How well do first-principles methods describe HoAu4 (I4/m)?

### Volume
| source | value | notes |
|---|---|---|
| DFT-PBE | 19.36 Å³/atom | calculated |
| vdW-DF3-opt2 | 18.81 Å³/atom | calculated |
| DFT-r2SCAN | 18.91 Å³/atom | calculated |
| lab | 18.48 Å³/atom | diffraction |